Computed values

Compound & Space group & System & Method & Remark & net magnetization [μB per atom] & expt. \\
\hline
CoW$_{5}$ & No. 65 & uniaxial strain ε = -1.5% along [100] & DFT (PBEsol) & - & 0.25 & - \\
TiCuAgF8 & P3m1 & at 16 GPa & DFT (PBEsol) & doubtful & 0.01 & - \\
Al$_{2}$CdFeRh$_{4}$ & No. 123 & - & r2SCAN+SOC & - & 0.57 & - \\
plutonium dodecaboride & No. 225 & - & DFT (r2SCAN) & - & 0.34 & - \\
AlFe$_{3}$Mn$_{2}$ & No. 123 & in the Ti$_{2}$Fe$_{3}$Al lattice & DFT (PBEsol) & - & 0.85 & - \\
FeHf$_{3}$Ir$_{2}$ & No. 123 & - & DFT (LDA) & doubtful & 0.15 & - \\
Cr$_{2}$Mn$_{2}$NbTa & No. 44 & - & DFT (PBEsol) & - & 0.25 & - \\
Sc5CoGa4 & P4/mmm & -3% biaxial strain in the (001) plane, other dimensions held & PBEsol+SOC & - & 0.05 & - \\
vanadium oxymonochloride & - & sheet, isotropic in-plane strain of +4.8% & DFT (LDA) & - & 0.67 & - \\
BaK$_{2}$MnO$_{8}$V$_{2}$ & No. 164 & - & DFT (r2SCAN) & - & 0.36 & - \\
Mn2NiGaN & P4/mmm & - & hybrid DFT (HSE06) & - & 1.28 & - \\
CoIrZr$_{2}$ & No. 166 & in the Ti$_{2}$IrCo lattice & DFT (r2SCAN) & - & 0.00 & - \\
Fe$_{11}$Ir$_{4}$Mn & No. 221 & +0.8% equibiaxial strain in (001) & DFT (r2SCAN) & - & 2.44 & - \\
Mn$_{3}$Ni$_{5}$ & No. 65 & uniaxial strain ε = -2% along [010] & DFT (PBEsol) & - & 1.62 & - \\
manganese diboride & No. 191 & - & SOGGA11 & - & 0.00 & saturation moment per atom 0.19 μB (per Mn atom, corrected for Mn3B4 impurity) \\
Co$_{2}$NiPd$_{3}$ & No. 156 & in the Co$_{2}$NiCu$_{3}$ lattice & MGGAC & - & 0.87 & - \\
BaMo$_{2}$O$_{4}$ & No. 141 & in the CaMo$_{2}$O$_{4}$ lattice & DFT (PBEsol) & - & 0.00 & - \\
FeNi$_{2}$ & No. 10 & - & DFT (PBEsol) & - & 1.28 & FeNi2 (alloy, Fm-3m): saturation moment per atom 1.444 μB (2 K, SQUID) \\
CrF$_{5}$Mg & No. 15 & up-down-up-down spin configuration & DFT (r2SCAN) & - & 0.00 & - \\
Co$_{2}$HfPt$_{2}$Zn$_{2}$Zr & No. 115 & in the HfZrCo$_{2}$Ni$_{2}$Zn$_{2}$ lattice & hybrid DFT (HSE06) & - & 0.25 & - \\
FeCo4Ga3 & R-3m & -3% biaxial strain in the (0001) plane, other dimensions held & DFT (PBEsol) & - & 0.63 & - \\
triiron carbide & No. 167 & up-up-down spin configuration & DFT (LDA) & - & 0.33 & Fe3C (cementite, Pnma): saturation moment per atom 1.2 μB (291 K, average per Fe atom at 18 C) \\
Co$_{2}$Ni$_{2}$Pt$_{3}$ & No. 107 & uniaxial strain ε = -1.2% along [110] & hybrid DFT (HSE06) & doubtful: the cell isn't fully relaxed & 1.03 & - \\
C$_{4}$Cr$_{2}$NbTa & No. 166 & R-3m ordered phase, 40% dissimilar pairs & GAM & - & 0.53 & - \\
FePd$_{2}$Se$_{2}$ & No. 72 & uniaxial strain ε = -2.4% along [010] & DFT (r2SCAN) & - & 0.48 & - \\
HfVS3Te & P3m1 & -3% biaxial strain in the (0001) plane & DFT (LDA) & - & 0.16 & - \\
CaOsFeO6 & P-31m & on the lattice of BaOsFeO6 & mBEEF & - & 0.44 & - \\
Fe$_{5}$Sc$_{4}$Zr & No. 123 & at a pressure of 2 GPa & r2SCAN+rVV10 & - & 0.68 & - \\
Al$_{3}$Fe$_{4}$Ge & No. 123 & - & hybrid DFT (HSE06) & doubtful: the cells may be in different spin or electronic states, so their differences needn't come from the stated change & 0.24 & - \\
CrPdPtRh & No. 99 & +3% equibiaxial strain in (100) & DFT (PBEsol) & - & 0.00 & - \\
Ag$_{2}$Cr & No. 139 & - & DFT (r2SCAN) & - & 0.00 & - \\
As$_{4}$CaCo$_{4}$La & No. 123 & - & DFT (PBEsol) & - & 0.27 & - \\